A substitutional I impurity at the Te site (I_{Te}) (next to 3 Ta) in TaMoSe2Te2 [P3m1, no. 156] (1 in 8) was studied in rev-vdW-DF2, where its energy of substitution equals -0.69 eV.
Within PBE0@PBE, a (11-20) film of CsKBr2 (about 7 Å thick, with Na for the outermost Cs) is found to have an ionisation energy of 7.30 eV.
Within PBE+D3(BJ), a sheet of GaS [R-3m, no. 166] (3 layers) is found to have a computed bandgap energy of 1.86 eV. When GaS (3-layer polytype, R-3m) is measured, the band gap is 2.55 eV (film, room-temperature photoluminescence).
Within revTPSS, NaAgLi2Se2 [P-4m2] is found to have an energy of mixing ΔE_mix (reference states: NaLiSe and AgLiSe, both in space group F-43m) of 8.797 meV atom⁻¹.
A substitutional In impurity at the Ge site (In_{Ge}) (site 2 of 3) in ordered Ge0.75Si0.25 [P-6m2, no. 187] (4.17% In) was studied in PBEsol, where its computed electronic gap between occupied and empty levels equals 0.000 eV.
A neutral Cu-on-W antisite in TiWCu [P3m1] (27-atom cell, from the pure elements) was studied in RPBE (remark: doubtful: it includes the strain energy of another functional's geometry), where its ΔEf equals -0.46 eV.
SrCa4La3 [Im-3m] was studied in r²SCAN, where its E_form equals 0.10 eV/atom.
Within PBE, the (100) surface of CoPdGeSi [P21] (9.4 Å film) is found to have a D(E) averaged from about 0.2 eV below to about 0.2 eV above EF of 0.483 states/eV per atom.
Within PBE, the (110) surface plane of NaGe2N3 [Cmc21, no. 36] (10.1 Å film) is found to have a ⟨dNN⟩ of 1.913 Å, a film thickness (nucleus to nucleus) of 8.962 Å and a shortest nearest-neighbor distance of 1.784 Å.
A neutral vacancy on the In sublattice (V_{In}) (site 2 of 5) in In5GaN6 [P3m1, no. 156] (36-atom cell) was studied in PBE, where its cell spin magnetic moment equals 3.059 μ_B and its maximum spin magnetic moment on a single atom equals 0.601 μ_B.
A (100) film of Ag3Sn (about 7 Å thick, with Pd for the outermost Ag) was studied in PBEsol (remark: doubtful), where its WF equals 4.61 eV.
Within PBE, Nb2GeS [Imm2, no. 44] (remark: doubtful: it includes the strain energy of another functional's geometry) is found to have an E_form of -0.64 eV/atom.